First-principles data

crystal	space group	functional	result	measured
Al5O6(AsO4)	Pmn2_1, no. 31	r²SCAN	formation energy from the elements -2.85 eV atom⁻¹	-
h-magnesium monoxide	P6_3/mmc, no. 194	HSE06	mean atomic volume 11.0 Å3/atom	MgO (Fm-3m): volume 9.34 Å³/atom (diffraction)